PBEsol gives cubic perovskite RbZnF<sub>3</sub> a cell volume per atom of 13.9 A^3/atom. In experiments on RbZnF3 (P63/mmc), the volume is 14.50 Å³/atom (diffraction).
PBE gives SrMgOS (R3m) (under an applied pressure of 16 GPa) a volume change of -15.16 %.
PBE gives Ge<sub>2</sub>HfN<sub>4</sub> (R3m) a theoretical E<sub>g</sub> (direct) of 0.831 eV.
LAK gives TaSiC<sub>2</sub> (P3m1) ((0001)-plane biaxial strain: +4.5%) a density of states within about 0.2 eV of the Fermi energy of 0.413 states/eV per atom and an average Fermi velocity of 3.572 10⁵ m/s.
SevenNet-l3i5 (machine-learned potential) predicts that PdNi<sub>3</sub>Si<sub>4</sub> (Pm) (-1.2% [001] uniaxial strain) has a strain energy per atom of 0.502 meV/atom and a σ (uniaxial, tension positive) of -1.010 GPa.
HSE06 gives LiCaTiH6 (F-43m) (on the lattice of LiSrTiH6) a theoretical E<sub>gap</sub> of 0.00 eV.
PBEsol gives CdSnO3 (R32) (+3% biaxial strain in the (0001) plane) (remark: without LO-TO splitting) a highest optical phonon frequency at Γ of 583 cm⁻¹.
PET-OMat-S (machine-learned potential) gives Co<sub>2</sub>OS (P-6m2) (under an applied pressure of 10 GPa) a minimum optical phonon frequency ω<sub>min</sub> at the Γ point (imaginary modes negative) of 150.0 cm⁻¹.
LDA gives Zn2PBr (P3m1) a minimum optical phonon frequency ω<sub>min</sub> at the Γ point (imaginary modes negative) of 38.79 cm⁻¹.
PBE predicts that HfSiC<sub>2</sub> (P6<sub>3</sub>mc) ((0001)-plane biaxial strain: +1.5%) has a strain energy per atom of 5.815 meV/atom and an average in-plane stress (σ<sub>xx</sub> + σ<sub>yy</sub>)/2 (tensile > 0) of 4.589 GPa.
PET-OMat-S (machine-learned potential) gives NiCu<sub>3</sub>Al<sub>4</sub> (P4/mmm) (+1.5% equibiaxial strain in (110), other strain components zero) a strain energy per atom of 4.992 meV/atom and an average in-plane stress (σ<sub>xx</sub> + σ<sub>yy</sub>)/2 (tensile > 0) of 3.981 GPa.
r2SCAN gives InVNbO<sub>6</sub> (P4<sub>2</sub>nm) a theoretical band gap on the k-point mesh, which may exceed the true gap (0 if below 0.1 eV) of 0.61 eV.
PBE+U predicts that CuMnO3 (R-3) has a cell volume per atom of 10.1 A^3/atom.
PBE gives ZrNbCN (R3m) ((0001)-plane biaxial strain: +1%) a density of states within about 0.2 eV of the Fermi energy of 0.350 states/eV per atom, an average Fermi velocity of 6.481 10⁵ m/s, a strain energy per atom of 3.595 meV/atom and an average in-plane stress (σ<sub>xx</sub> + σ<sub>yy</sub>)/2 (tensile > 0) of 4.797 GPa.
PET-MAD-S 1.6 (machine-learned potential) predicts that ordered PbTe<sub>0.25</sub>Se<sub>0.75</sub> (Pm-3m) (-3.6% [111] uniaxial strain) (remark: without LO-TO splitting) has a highest optical phonon frequency at Γ of 91 cm⁻¹.
SCAN gives CoBC (P-6m2) (under an applied pressure of 6 GPa) a magnetic moment of 0.62 μB per atom.
GLLB-SC predicts that Ta<sub>2</sub>O<sub>5</sub> (Cmmm) (remark: doubtful) has a hole effective mass (harmonic mean over directions) of 2.396 m_0.
PBE predicts that a 2D form of AgInI<sub>2</sub> (uniaxial Δa/a<sub>0</sub> = +0.8%, with a the shortest lattice vector) has an ionisation energy of 5.61 eV.
PBE gives CoB (Pnma) (remark: doubtful) a density of states within about 0.2 eV of the Fermi energy of 0.193 states/eV per atom.
PBE gives SrAl2HfO6 (P4/mmm) (at 6 GPa) a lattice parameter along the a axis of 3.683 Å, a unit cell dimension c of 7.380 Å, a density ρ of 6.901 g/cm³, a mean NN distance of 1.980 Å, a distance from hafnium to the closest atom in its first coordination shell of 2.442 Å and a maximum first-shell bond length around hafnium of 2.604 Å.
r2SCAN predicts that Sc4InN5 (C2/m) (-1.5% uniaxial strain along [010]) has a hole effective mass (harmonic mean over directions) of 0.540 m_0.
PBEsol gives Pd (Fm-3m) a density ρ of 12.10 g/cm³, a mean NN distance of 2.743 Å, a lattice parameter along the a axis of 3.880 Å and a Pd-site bond length averaged over the 12 nearest neighbours of 2.743 Å. Experiment gives it a density of 12 g/cm³ (near STP) and a = 3.888 Å (fcc).
WC predicts that Co2Ag (P4/mmm) has a magnetic moment of 1.23 μB per atom.
rev-vdW-DF2 predicts that 1T-NiTe<sub>2</sub> (P-3m1) has an enthalpy of formation of -0.24 eV/atom. Experimentally, it has a formation enthalpy of -21 kcal/mol (298 K).